Simulation summary

At the DFT-PBEsol level, orthorhombic ordered Hf0.5Zr0.5O2 (No. 59) ((001) in-plane biaxial strain of -2%) shows a unit-cell edge length a of 3.498 Å, a unit cell dimension b of 3.498 Å, a c-axis length of 10.41 Å, a density ρ of 8.704 g/cm³, an avg. NN distance rNN of 2.047 Å and a smallest first-neighbour distance of hafnium of 2.041 Å.
At the DFT (LDA) level, MgSn2O4 (Imma) shows a unit-cell edge length a of 6.212 Å, a unit cell dimension b of 6.928 Å, a c-axis length of 8.724 Å, a density ρ of 5.763 g/cm³, an avg. NN distance rNN of 2.084 Å and a minimum nearest-neighbour distance for Sn of 2.065 Å.
At the DFT-PBE level, monoclinic Ga5AlP3As3 (No. 6) ((010) in-plane biaxial strain of +2.4%) shows a unit-cell edge length a of 5.748 Å, a unit cell dimension b of 3.936 Å, a c-axis length of 12.22 Å, a density ρ of 4.164 g/cm³, an avg. NN distance rNN of 2.439 Å and a smallest first-neighbour distance of arsenic of 2.478 Å.
At the DFT-PBEsol level, breithauptite (nickel antimonide) shows a unit-cell edge length a of 3.914 Å, a c-axis length of 5.078 Å, a density ρ of 8.896 g/cm³, an avg. NN distance rNN of 2.565 Å, a smallest first-neighbour distance of nickel of 2.539 Å and a maximum distance from Ni to its first-shell neighbors of 2.592 Å. As measured, it has a = 3.942, c = 5.155 Å (breithauptite, niccolite type, 298 K, X-ray diffraction) and a density of 8.23 g/cm³ (breithauptite, specific gravity).
According to DFT-PBE, trigonal In3NPAs (No. 156) ((0001) in-plane biaxial strain of +3%) has a unit-cell edge length a of 4.165 Å, a c-axis length of 9.887 Å, a density ρ of 5.191 g/cm³, an avg. NN distance rNN of 2.429 Å, a smallest first-neighbour distance of indium of 2.188 Å and a maximum distance from In to its first-shell neighbors of 2.677 Å.
At the DFT-r2SCAN level, Ba2GaTaO6 (Fm-3m) shows a unit-cell edge length a of 8.071 Å, a density ρ of 7.850 g/cm³ and an avg. NN distance rNN of 2.176 Å.
According to DFT-PBEsol, monoclinic ordered Ga1.5Al0.5O3 (No. 8) ((010) in-plane biaxial strain of -2.25%) has a unit-cell edge length a of 11.92 Å, a unit cell dimension b of 3.068 Å, a c-axis length of 5.638 Å, a density ρ of 5.503 g/cm³, an avg. NN distance rNN of 1.819 Å and a smallest first-neighbour distance of aluminum of 1.759 Å.
At the DFT-PBEsol level, orthorhombic ordered Ni2Hf0.5Zr0.5Si2 (No. 65) shows a unit-cell edge length a of 5.266 Å, a unit cell dimension b of 9.613 Å, a c-axis length of 5.264 Å, a density ρ of 7.688 g/cm³ and an avg. NN distance rNN of 2.369 Å.
According to DFT-PBEsol, hexagonal LuRuB (No. 189) ((0001) in-plane biaxial strain of +1%) has a unit-cell edge length a of 6.621 Å, a c-axis length of 3.276 Å, a density ρ of 11.49 g/cm³, an avg. NN distance rNN of 2.462 Å, a smallest first-neighbour distance of ruthenium of 2.308 Å and a maximum distance from Ru to its first-shell neighbors of 2.883 Å.
According to DFT-PBEsol, rhombohedral Sn2Si2CGe3 (No. 160) has a unit-cell edge length a of 3.910 Å, a c-axis length of 38.90 Å, a density ρ of 5.063 g/cm³, an avg. NN distance rNN of 2.299 Å, a smallest first-neighbour distance of germanium of 2.394 Å and a maximum distance from Ge to its first-shell neighbors of 2.634 Å.
At the DFT-PBE level, rhombohedral ordered Hf0.25Zr0.25Ti0.5N (No. 160) shows a unit-cell edge length a of 3.128 Å, a c-axis length of 30.54 Å, a density ρ of 8.115 g/cm³, an avg. NN distance rNN of 2.192 Å, a smallest first-neighbour distance of zirconium of 2.265 Å and a maximum distance from Zr to its first-shell neighbors of 2.293 Å.
At the PBE+U level, tetragonal vanadyl molybdate (VMoO5) (No. 85) shows a unit-cell edge length a of 6.743 Å and a c-axis length of 4.613 Å. As measured, VMoO5 (P4/n) has a = 6.608, c = 4.265 Å.
According to PBE+U, monoclinic MnCo2P2O8 (No. 14) has a unit-cell edge length a of 5.248 Å, a unit cell dimension b of 6.665 Å, a c-axis length of 9.905 Å and a cell angle beta (conventional cell) of 117.0 deg.
According to DFT-PBEsol, Ni2Si (Pnma) has a unit-cell edge length a of 4.915 Å, a unit cell dimension b of 3.700 Å, a c-axis length of 7.008 Å, a density ρ of 7.582 g/cm³, an avg. NN distance rNN of 2.301 Å and a smallest first-neighbour distance of nickel of 2.291 Å. In the lab, it shows a = 5.001, b = 3.727, c = 7.054 Å (powder, Guinier X-ray diffraction, on the paper's own axes) and a density of 7.23 g/cm³ (orthorhombic).
According to DFT-PBE, monoclinic Sr3CdFe2O6 (No. 12) ((100) in-plane biaxial strain of -0.8%) has a unit-cell edge length a of 9.089 Å, a unit cell dimension b of 5.745 Å, a c-axis length of 6.707 Å, a density ρ of 5.602 g/cm³, an avg. NN distance rNN of 2.125 Å and a smallest first-neighbour distance of strontium of 2.643 Å.
At the DFT-PBEsol level, zirconium thallium carbide MAX phase shows a unit-cell edge length a of 3.340 Å, a c-axis length of 14.87 Å, a density ρ of 9.221 g/cm³, an avg. NN distance rNN of 2.500 Å, a smallest first-neighbour distance of carbon of 2.283 Å and a maximum distance from C to its first-shell neighbors of 2.283 Å. Experiment gives it a = 3.36, c = 14.78 Å (M2AX (211 MAX phase)) and a density of 9.17 g/cm³ (M2AX (211 MAX phase), theoretical density from lattice parameters).